Calculated properties

Within rev-vdW-DF2, lead dichloride in #64 is found to have a volume of 31.7 Å³ per atom. Experiment gives PbCl2 (Pnma) a volume of 25.91 Å³/atom (diffraction).

Pt2Mo-type VNi₂ (uniaxial strain ε = +1% along [100]) was studied in DFT-LDA, where its volume equals 10.7 Å³ per atom. In experiments on unstrained VNi2 (Immm), the volume is 11.57 Å³/atom (diffraction).